DFT results

Crystal & Symmetry & System & measured & Method & Remark & Result \\
\hline
MgHg3S4 & R3m & +1.6% biaxial strain in the (0001) plane & - & GGA-PBEsol & - & E_strained − E_unstrained 3.830 meV per atom; ⟨σ∥⟩ (tension positive) 1.560 GPa \\
Ir4Ni2Pd3 & Immm & - & - & PBEsol+DMFT & - & calculated band gap 0.00 eV \\
Ga2 Gd1 & P6/mmm & ε_[1-100] = +3%, uniaxial & - & PBEsol+SOC & - & calculated band gap 0.00 eV \\
body-centered cubic aluminum & - & at p = 10 GPa & - & r²SCAN & - & density of states within about 0.2 eV of the Fermi energy 0.359 states/eV per atom; Fermi velocity averaged over the Fermi surface 16.41 10⁵ m/s \\
Co1 Ni1 P4 W2 & P-3m1 & - & - & LAK & - & density of states within about 0.2 eV of the Fermi energy 0.303 states/eV per atom \\
O7 Ti2 Tl2 & C2/m & cell parameters taken from In2Ti2O7 & - & HSE & - & calculated band gap 3.47 eV \\
CsCl-type CoGa & - & biaxially strained by -1.5% in the (111) plane & - & PBEsol+DMFT & - & max. long-lived d moment (PM state) 0.196 μB; instantaneous d-shell moment (maximum over sites) 1.362 μB; quasiparticle mass renormalisation 1.471 \\
ordered Hf0.5Zr0.5CuGa & P-3m1 & - & - & PET-OMAD-S (machine-learned potential) & doubtful: the cells may differ in a second way, such as a distortion that only some of them made, so their differences needn't come from the stated change & energy per atom referenced to the P-6m2-ordered phase with 50% unlike pairs -1.254 meV per atom \\
C10H8Br2Fe & P2_1 & at p = 2 GPa & C10H8Br2Fe (P21): a = 6.229, b = 10.024, c = 7.835 Å (single crystal, 100 K, single-crystal X-ray diffraction, on the paper's own axes) & r²SCAN+D3(BJ) & - & a-axis lattice constant 5.924 angstrom; unit cell dimension b 9.682 angstrom; cell parameter along the c axis 7.524 angstrom; ρ 2.678 g/cm3; mean NN distance 1.230 angstrom; minimum first-shell distance around Br 1.873 angstrom \\
Ir8 Ni1 & I4/mmm & under biaxial strain of +2% in the (110) plane, other dimensions fixed & - & r²SCAN & - & density of states within about 0.2 eV of the Fermi energy 1.147 states/eV per atom; E_strained − E_unstrained 26.50 meV per atom; ⟨σ∥⟩ (tension positive) 14.42 GPa \\
C6H6Br2N2O & P-1 & - & - & MACE-MPA-0+D3(BJ) (machine-learned potential) & doubtful: it relaxed to a cell whose proportions differ from the given one's by over 8% & average volume per atom 12.9 A^3/atom \\
Si2 W3 & P4/mbm & cell parameters taken from Nb3Si2 & - & r²SCAN & - & elastic constant C33 194.0 GPa; elastic constant C44 106.0 GPa; Hill-averaged Poisson ratio 0.341; isotropic aggregate VP 4.340 km/s; polycrystalline transverse sound velocity 2.134 km/s; Debye temperature from elastic wave velocities 283.9 K \\
Nb2Hf2C3 & R3m & - & - & GGA-PBEsol & - & average volume per atom 13.0 A^3/atom \\
brownmillerite Sr2In2O5 & - & - & - & MN12-SX & - & calculated band gap 1.69 eV \\
Au12 In3 Sn1 & P4/mmm & - & - & SevenNet-l3i5 (machine-learned potential) & without LO-TO splitting & highest phonon wavenumber at q = 0 (without LO–TO splitting) 119 cm-1 \\
Ga1 Hf2 N1 & P6_3/mmc & - & - & rVV10 & - & density of states within about 0.2 eV of the Fermi energy 0.296 states/eV per atom \\
Pb4 S3 Se2 Sn1 & I4/mmm & - & - & PET-OMat-S (machine-learned potential) & - & bulk elastic modulus 48 GPa \\
PtCoAl & P63/mmc & - & - & r²SCAN & doubtful & lowest zone-center optical phonon frequency (negative if imaginary) -520.5 cm-1 \\
MgAg2ZrSe4 & I-4 & +1.2% biaxial strain in the (001) plane & - & CHGNet 0.3.0+D3(BJ) (machine-learned potential) & - & average volume per atom 27.1 A^3/atom \\
BaAu2Si & P63/mmc & - & - & MACE-MPA-0 (machine-learned potential) & - & lowest zone-center optical phonon frequency (negative if imaginary) -63.84 cm-1 \\
zircon-type ScVO4 & I41/amd & -3.6% uniaxial strain along [001], other dimensions held & - & GGA-PBEsol & - & onset of the high-absorption region (α ≥ 10/μm) 3.657 eV; reflectance at 589 nm 19.26 %; n(589 nm) 2.564; 589 nm extinction coefficient 0.000; n(193 nm) 2.555; 193 nm extinction coefficient 1.593 \\
K2 Li2 P2 Sr1 & R-3m & biaxially strained by -3% in the (0001) plane & - & r²SCAN & - & a-axis lattice constant 4.371 angstrom; cell parameter along the c axis 39.03 angstrom; ρ 1.864 g/cm3; mean NN distance 2.825 angstrom; minimum first-shell distance around K 3.247 angstrom; maximum distance from K to its first-shell neighbors 3.250 angstrom \\
LuCoF5 & C2/c & - & - & PET-OMat-S (machine-learned potential) & without LO-TO splitting & highest phonon wavenumber at q = 0 (without LO–TO splitting) 543 cm-1 \\
Fe2 Mn1 Pd5 Pt2 & P4/mmm & - & - & GGA-PBEsol & - & average volume per atom 14.0 A^3/atom \\
Ga1 Mg1 Zn2 & Pmma & ε_[001] = +1%, uniaxial & - & r²SCAN & - & maximum distance from Mg to its first-shell neighbors 3.108 angstrom; avg. transverse strain εT -0.176 % \\
Al1 Cd1 Pd2 Sr1 & I-4m2 & cell parameters taken from SrPd2GaAl & - & GGA-PBEsol & - & elastic constant C33 154.1 GPa; elastic constant C44 27.19 GPa; Hill-averaged Poisson ratio 0.405; isotropic aggregate VP 4.251 km/s; polycrystalline transverse sound velocity 1.697 km/s; Debye temperature from elastic wave velocities 211.8 K \\
Ca3 Ga1 In2 Mg3 & P-62m & - & - & r²SCAN+SOC & - & formation energy per atom -0.42 eV/atom \\
CoAu3 & I4/mmm & - & - & GGA-PBEsol & not the ground state & elastic constant C33 204.2 GPa; elastic constant C44 56.56 GPa; Hill-averaged Poisson ratio 0.414; isotropic aggregate VP 3.558 km/s; polycrystalline transverse sound velocity 1.364 km/s; Debye temperature from elastic wave velocities 184.4 K \\
ordered Hg0.25Zn0.75S0.75Te0.25 & R3m & - & - & LDA & doubtful: it includes the strain energy of another functional's geometry & formation energy per atom -0.59 eV/atom \\
Ga5 Pt1 U1 & P4/mmm & - & - & LDA & - & formation energy per atom -0.43 eV/atom \\
Ba6 O8 Sn1 & Fm-3m & biaxially strained by +1.5% in the (001) plane & - & GGA-PBEsol & - & average volume per atom 21.1 A^3/atom \\
Si1 V2 & I4/mcm & - & - & v2-sregTM & - & density of states within about 0.2 eV of the Fermi energy 1.071 states/eV per atom \\